Compound; Symmetry; System; Functional; Remark; Result; observed
hexagonal WMoN₂; P-6m2; shear strain of +1.2% between the [1-100] and [0001] directions; GGA-PBEsol; -; "average DOS within approximately ±0.2 eV of the Fermi level 0.429 states/eV per atom; energy relative to the unstrained structure 1.390 meV per atom; σ_shear 3.646 GPa"; -
orthorhombic Cd₂Hg₃Se₂Te₃; Imm2; ε_biax = +3% in the (001) plane, all other strains zero; PET-OMat-S (machine-learned potential); -; "energy relative to the unstrained structure 13.95 meV per atom; half-trace of the in-plane stress tensor (compression negative) 2.031 GPa"; -
hexagonal K₅AgS₃; P-62m; -; r²SCAN; -; theoretical minimum direct band gap 1.610 eV; -
cubic K₃MoBr₆; Fm-3m; -; GGA-PBEsol; -; "ρ 3.304 g/cm^3; average nearest-neighbor distance ⟨dNN⟩ 2.885 Å; lattice constant a 11.17 Å; mean distance between the Br site and its first-shell neighbors 2.560 Å"; -
trigonal ZrSi₄C₅; P3m1; -; GFN1-xTB (tight binding); -; "hole conductivity effective mass (directional harmonic mean) 1.315 m₀; elastic stiffness constant C11 335.5 GPa; elastic stiffness constant C12 110.9 GPa; elastic stiffness constant C13 80.27 GPa; elastic stiffness constant C33 335.3 GPa"; -
Zr₃S₂Se₄; -; 2D sheet, fixed Sn₃S₂Se₄ cell; GGA-PBEsol; doubtful; IP 5.86 eV; -
trigonal Hf₂SSe₃; P3m1; (0001) in-plane biaxial strain of +1%; rVV10; doubtful: the result may owe much to the strain of another method's geometry; theoretical energy gap 0.47 eV; unstrained Hf2SSe3 (alloy, P-3m1): band gap 1.35 eV (300 K, optical absorption edge)
tetragonal PbTi₂ZrO₆; P4/mmm; -; PBE+rVV10L; -; magnetic moment per atom 0.14 μB/atom; -
cubic TlPbBr₃; Pm-3m; -; GGA-PBEsol; doubtful; conduction-band effective mass 0.19 m₀; -
WMoSe4; -; sheet, +0.8% biaxial strain in its plane; r²SCAN; -; IP 5.47 eV; -
rhombohedral Ge₃Si; R3m; -; r²SCAN; -; formation energy per atom 0.01 eV atom⁻¹; -
orthorhombic AlGaAsP; Pmm2; (010) in-plane biaxial strain of +2.4%; BLYP; -; hole conductivity effective mass (directional harmonic mean) 0.212 m₀; -